Computed values

| crystal | symmetry | system | method | calculated energy band gap [eV] | measured |
|---|---|---|---|---|---|
| SnO | Pnma | sheet, 4 layers | HSE | 2.49 | SnO (P4/nmm): optical gap = 4.2 eV (nanostructure, 1 layer, electron energy-loss onset) |
| cubic NaAgO(110) slab | F-43m | 3.9 Å film | GGA-PBEsol | 0.77 | - |
| orthorhombic ordered W<sub>0.5</sub>Mo<sub>0.5</sub>Si<sub>2</sub>(010) slab | Cmmm | 7.9 Å film | DFT-LDA | 0.00 | - |
| rhombohedral bismuth(11-20) slab | R-3m | 6.9 Å film | GGA-PBE | 0.17 | bulk Bi (R-3m): smallest direct gap = 0.01 eV (0 K, L-point gap of a semimetal, indirect band overlap) |
| chalcopyrite copper aluminum sulfide(110) slab | I-42d | 3.8 Å film | GLLB-SC | 5.09 | bulk CuAlS2 (chalcopyrite, I-42d): band gap = 3.49 eV (300 K, direct, electroreflectance) |
| monoclinic Ga<sub>2</sub>AlNP<sub>2</sub> | Cm | - | rSCAN | 0.70 | - |
| monoclinic ordered W<sub>0.5</sub>Mo<sub>0.5</sub>SSe | Cm | nanosheet, 2 layers | r2SCAN+D3(BJ) | 1.25 | W0.5Mo0.5SSe (alloy, P63/mmc): optical gap = 1.74 eV (nanostructure, UV-Vis absorbance) |
| rock salt sodium fluoride | - | - | revPBE+D3(BJ) | 6.51 | band gap = 11.5 eV (approximate value) |